1. InGa₂Al₃N₆ [P31m]: r2SCAN density 5.039 g/cm³, mean distance to the nearest neighbour 1.921 Å, lattice constant a 5.545 Å, lattice constant c 5.188 Å, mean distance from Ga to its 4 nearest neighbours 1.930 Å, mean distance from In to its 4 nearest neighbours 2.131 Å
2. PdIr [R-3m], (10-11) surface, 9.4 Å film: PBE (remark: doubtful: it includes the strain energy of another functional's geometry) surface energy 1.89 J/m2
3. PdNiGe(100) surface [Pmn2₁], 7.8-Å-thick slab: r2SCAN (remark: doubtful: it includes the strain energy of another functional's geometry) surface energy 1.34 J/m2
4. MoSiC2 [P63mc]: PBE bulk modulus 210 GPa
5. hcp Ni(10-10) surface, 12.9-Å-thick slab: PBE net magnetic moment 0.64 μB/atom
6. BiSbTe3 [R3m]: PBE+rVV10L (remark: doubtful: it includes the strain energy of another functional's geometry) formation energy -0.17 eV/atom
7. ordered Al₀.₅Ga₀.₅As(11-20) surface [P3m1], 16.0-Å-thick slab: PBEsol ionization energy 5.13 eV
8. ordered In₀.₅Ga₀.₅Te, free-standing 2D crystal: HSE03 electron affinity 3.67 eV
9. cubic ZnSe(110) surface, 10.1-Å-thick slab: LDA ionization energy 5.91 eV; vs expt.: ionisation energy = 6.82 eV ((110) face)
10. monoclinic ZrO2 [P21/c]: LDA lattice constant a 5.087 Å, lattice constant b 5.185 Å, lattice constant c 5.241 Å, density 6.003 g/cm³, mean distance to the nearest neighbour 2.073 Å, β of the conventional cell 99.50 °; vs expt.: a = 5.145, b = 5.208 Å (monoclinic (baddeleyite), on the paper's own axes), density = 5.7 g/cm³ (baddeleyite, specific gravity)
11. TiSi, (010)-oriented film, roughly 8 angstroms thick: AM05 density of states within about 0.2 eV of the Fermi level 0.829 states/eV per atom
12. ZrTiN₂O [Cc]: HSE06 theoretical band gap 2.74 eV
13. NbRu₃Al₂(010) surface [Cmmm], 19.1-Å-thick slab: PBE (remark: doubtful: it includes the strain energy of another functional's geometry) surface energy 2.13 J/m2
14. AsI3 [R-3]: r2SCAN+D3(BJ) volume 38.3 Å³/atom; vs expt.: volume = 40.19 Å³/atom (diffraction)
15. Mg₂CdZnO₄(110) surface [P4mm], 11.1-Å-thick slab: HSE06@PBE ionization energy 5.94 eV
16. TiN [I4/mmm], neutral Ti vacancy, under +3.6% of biaxial strain in the (001) plane, 32-atom cell, Ti-rich: PBE+D2 (remark: doubtful: it includes the strain energy of another functional's geometry) formation energy 4.06 eV